Simulation summary

Q: What does r2SCAN meta-GGA give for BaPb2O3 (space group C2/c) (at 2 GPa)?
A: The median photon energy of the optical transitions is 5.646 eV.

Task: estimate the HSE06 hybrid DFT result for Ag₂ZnSiSSe₃ (space group Cm) (biaxially strained by +2.4% in the (001) plane, cell otherwise fixed).
Answer: calculated Eg 1.8 eV

Q: What does HSE06 hybrid DFT give for 1T-SnSe₂ (space group P-3m1)?
A: The calculated minimum vertical band gap is 1.843 eV.
As measured, it has a smallest direct gap of 1.62 eV (optical measurement).

Task: estimate the r²SCAN+rVV10 result for MgMnCoPt (space group F-43m) (on the lattice of MgMnRhPt).
Answer: magnetic moment per atom 1.3 μ_B/atom

Q: What does rev-vdW-DF2 give for rock-salt SrO?
A: The calculated Eg is 3.2 eV.
In the lab, it shows a band gap of 5.8 eV.

Q: What does MACE-MPA-0 (machine-learned potential) give for Ba2SnGeO6 (space group P4/mmm) (+2.4% biaxial strain in the (001) plane)?
A: The strain energy Es is 11.63 meV atom⁻¹ and the mean biaxial stress (tension positive) is 5.410 GPa.

Task: estimate the SG4 result for La₄GeP₂Se (space group Imma) (remark: doubtful: it includes the strain energy of another functional's geometry).
Answer: energy per atom referenced to the P2/m atomic arrangement -0.252 meV atom⁻¹

Task: estimate the SevenNet-0 (machine-learned potential) result for Cd₃SnO (space group Pm-3m) (at the lattice parameters of Ca₃SnO).
Answer: elastic modulus C11 49.27 GPa, elastic modulus C12 45.07 GPa and elastic modulus C44 -4.55 GPa

Task: estimate the r2SCAN meta-GGA result for Ca₂HFBr₂ (space group P-4m2).
Answer: formation enthalpy -2.5 eV per atom

Q: What does DFT (PBEsol) give for AuInGeS4 (space group I-4)?
A: The formation enthalpy is -0.3 eV per atom.

Q: What does r²SCAN+D3(BJ) give for CB₄Cl₆O (space group R3m) (pressure: 1.5 GPa) (remark: without LO-TO splitting)?
A: The highest phonon wavenumber at q = 0 (without LO–TO splitting) is 2207 cm⁻¹.

Q: What does DFT (PBEsol) give for NiPdSi₂ (space group P4mm) (remark: without LO-TO splitting)?
A: The highest phonon wavenumber at q = 0 (without LO–TO splitting) is 391 cm⁻¹.